{"compound": "AgInTe2", "space_group": "I-42d", "system": "temperature: 300", "method": "HSE06", "BTE-calculated κ_latt in the direction of easiest heat flow at 300 K (DFT-HSE06) [W/m·K]": 2.40, "directionally averaged lattice thermal conductivity κ_L of the isotopically pure crystal at 300 K from the HSE06 phonon BTE [W/m·K]": 2.34, "Γ_4ph/Γ_total of heat-carrying modes (300 K, BTE, HSE06) [%]": 26.0, "mean free path above which phonons carry half of the heat at 300 K (Boltzmann transport, HSE06) [nm]": 181.6, "lattice contribution to the a-axis thermal conductivity at 300 K (HSE06 + BTE) [W/m·K]": 2.31, "phononic thermal conductivity κ_ph parallel to the crystallographic b axis at 300 K from the BTE at the HSE06 level [W/m·K]": 2.31, "experiment": "thermal conductivity = 0.015 W/(cm K) (chalcopyrite)"}
{"compound": "Ga2Al4O9", "space_group": "P-3c1", "system": "temperature: 300", "method": "HSE06", "BTE-calculated κ_latt in the direction of easiest heat flow at 300 K (DFT-HSE06) [W/m·K]": 17.13, "directionally averaged lattice thermal conductivity κ_L of the isotopically pure crystal at 300 K from the HSE06 phonon BTE [W/m·K]": 15.45, "Γ_4ph/Γ_total of heat-carrying modes (300 K, BTE, HSE06) [%]": 3.4, "mean free path above which phonons carry half of the heat at 300 K (Boltzmann transport, HSE06) [nm]": 81.4, "lattice contribution to the a-axis thermal conductivity at 300 K (HSE06 + BTE) [W/m·K]": 14.38, "phononic thermal conductivity κ_ph parallel to the crystallographic b axis at 300 K from the BTE at the HSE06 level [W/m·K]": 14.38}
{"compound": "SrCu2O2", "space_group": "I41/amd", "system": "temperature: 300", "method": "HSE06", "BTE-calculated κ_latt in the direction of easiest heat flow at 300 K (DFT-HSE06) [W/m·K]": 2.57, "directionally averaged lattice thermal conductivity κ_L of the isotopically pure crystal at 300 K from the HSE06 phonon BTE [W/m·K]": 2.45, "Γ_4ph/Γ_total of heat-carrying modes (300 K, BTE, HSE06) [%]": 18.5, "mean free path above which phonons carry half of the heat at 300 K (Boltzmann transport, HSE06) [nm]": 12.4, "lattice contribution to the a-axis thermal conductivity at 300 K (HSE06 + BTE) [W/m·K]": 2.38, "phononic thermal conductivity κ_ph parallel to the crystallographic b axis at 300 K from the BTE at the HSE06 level [W/m·K]": 2.38}
{"compound": "tetragonal ordered InAs0.5P0.5", "space_group": "P-4m2, tetragonal", "system": "temperature: 300", "method": "HSE06", "BTE-calculated κ_latt in the direction of easiest heat flow at 300 K (DFT-HSE06) [W/m·K]": 48.46, "directionally averaged lattice thermal conductivity κ_L of the isotopically pure crystal at 300 K from the HSE06 phonon BTE [W/m·K]": 47.58, "Γ_4ph/Γ_total of heat-carrying modes (300 K, BTE, HSE06) [%]": 28.6, "mean free path above which phonons carry half of the heat at 300 K (Boltzmann transport, HSE06) [nm]": 1417.4, "lattice contribution to the a-axis thermal conductivity at 300 K (HSE06 + BTE) [W/m·K]": 48.46, "phononic thermal conductivity κ_ph parallel to the crystallographic b axis at 300 K from the BTE at the HSE06 level [W/m·K]": 48.46}
{"compound": "half-Heusler CoHfSb", "system": "temperature: 300", "method": "HSE06", "BTE-calculated κ_latt in the direction of easiest heat flow at 300 K (DFT-HSE06) [W/m·K]": 23.39, "directionally averaged lattice thermal conductivity κ_L of the isotopically pure crystal at 300 K from the HSE06 phonon BTE [W/m·K]": 23.81, "Γ_4ph/Γ_total of heat-carrying modes (300 K, BTE, HSE06) [%]": 3.4, "mean free path above which phonons carry half of the heat at 300 K (Boltzmann transport, HSE06) [nm]": 64.9, "lattice contribution to the a-axis thermal conductivity at 300 K (HSE06 + BTE) [W/m·K]": 23.39, "phononic thermal conductivity κ_ph parallel to the crystallographic b axis at 300 K from the BTE at the HSE06 level [W/m·K]": 23.39, "experiment": "thermal conductivity = 17 W/(m K) (300 K)"}
{"compound": "MoO(SO4)", "space_group": "P4/n", "system": "temperature: 300", "method": "HSE06", "BTE-calculated κ_latt in the direction of easiest heat flow at 300 K (DFT-HSE06) [W/m·K]": 6.94, "directionally averaged lattice thermal conductivity κ_L of the isotopically pure crystal at 300 K from the HSE06 phonon BTE [W/m·K]": 5.78, "Γ_4ph/Γ_total of heat-carrying modes (300 K, BTE, HSE06) [%]": 11.2, "mean free path above which phonons carry half of the heat at 300 K (Boltzmann transport, HSE06) [nm]": 26.1, "lattice contribution to the a-axis thermal conductivity at 300 K (HSE06 + BTE) [W/m·K]": 6.94, "phononic thermal conductivity κ_ph parallel to the crystallographic b axis at 300 K from the BTE at the HSE06 level [W/m·K]": 6.94}
{"compound": "trigonal Ge3Se2Te", "space_group": "P3m1, trigonal", "system": "temperature: 300", "method": "HSE06", "BTE-calculated κ_latt in the direction of easiest heat flow at 300 K (DFT-HSE06) [W/m·K]": 2.49, "directionally averaged lattice thermal conductivity κ_L of the isotopically pure crystal at 300 K from the HSE06 phonon BTE [W/m·K]": 2.06, "Γ_4ph/Γ_total of heat-carrying modes (300 K, BTE, HSE06) [%]": 9.2, "mean free path above which phonons carry half of the heat at 300 K (Boltzmann transport, HSE06) [nm]": 8.1, "lattice contribution to the a-axis thermal conductivity at 300 K (HSE06 + BTE) [W/m·K]": 2.49, "phononic thermal conductivity κ_ph parallel to the crystallographic b axis at 300 K from the BTE at the HSE06 level [W/m·K]": 2.49}
{"compound": "wurtzite OZn", "system": "temperature: 300", "method": "HSE06", "BTE-calculated κ_latt in the direction of easiest heat flow at 300 K (DFT-HSE06) [W/m·K]": 58.56, "directionally averaged lattice thermal conductivity κ_L of the isotopically pure crystal at 300 K from the HSE06 phonon BTE [W/m·K]": 62.88, "Γ_4ph/Γ_total of heat-carrying modes (300 K, BTE, HSE06) [%]": 12.0, "mean free path above which phonons carry half of the heat at 300 K (Boltzmann transport, HSE06) [nm]": 191.1, "lattice contribution to the a-axis thermal conductivity at 300 K (HSE06 + BTE) [W/m·K]": 55.77, "phononic thermal conductivity κ_ph parallel to the crystallographic b axis at 300 K from the BTE at the HSE06 level [W/m·K]": 55.77, "experiment": "thermal conductivity = 60 W/(m K) (wurtzite, in the basal plane)"}
{"compound": "tetragonal ordered Sn0.5Ge0.25Si0.25", "space_group": "I-42d, tetragonal", "method": "HSE06", "BTE-calculated κ_latt in the direction of easiest heat flow at 300 K (DFT-HSE06) [W/m·K]": 62.94, "Δκ_L/κ_L from natural to isotopically pure composition (HSE06, 300 K) [%]": 13.9}
{"compound": "tetragonal Al3Ru", "space_group": "P42/mnm, tetragonal", "system": "temperature: 300", "method": "HSE06", "BTE-calculated κ_latt in the direction of easiest heat flow at 300 K (DFT-HSE06) [W/m·K]": 9.66, "directionally averaged lattice thermal conductivity κ_L of the isotopically pure crystal at 300 K from the HSE06 phonon BTE [W/m·K]": 9.05, "Γ_4ph/Γ_total of heat-carrying modes (300 K, BTE, HSE06) [%]": 3.7, "mean free path above which phonons carry half of the heat at 300 K (Boltzmann transport, HSE06) [nm]": 66.2, "lattice contribution to the a-axis thermal conductivity at 300 K (HSE06 + BTE) [W/m·K]": 9.66, "phononic thermal conductivity κ_ph parallel to the crystallographic b axis at 300 K from the BTE at the HSE06 level [W/m·K]": 9.66}
{"compound": "monoclinic CuNaO2", "space_group": "C2/m, monoclinic", "system": "temperature: 300", "method": "HSE06", "BTE-calculated κ_latt in the direction of easiest heat flow at 300 K (DFT-HSE06) [W/m·K]": 37.96, "directionally averaged lattice thermal conductivity κ_L of the isotopically pure crystal at 300 K from the HSE06 phonon BTE [W/m·K]": 16.72, "Γ_4ph/Γ_total of heat-carrying modes (300 K, BTE, HSE06) [%]": 17.3, "mean free path above which phonons carry half of the heat at 300 K (Boltzmann transport, HSE06) [nm]": 19.6, "lattice contribution to the a-axis thermal conductivity at 300 K (HSE06 + BTE) [W/m·K]": 4.86, "phononic thermal conductivity κ_ph parallel to the crystallographic b axis at 300 K from the BTE at the HSE06 level [W/m·K]": 37.96}
{"compound": "monoclinic Ga2O7Pt2", "space_group": "P2/m, monoclinic", "method": "HSE06", "BTE-calculated κ_latt in the direction of easiest heat flow at 300 K (DFT-HSE06) [W/m·K]": 21.22}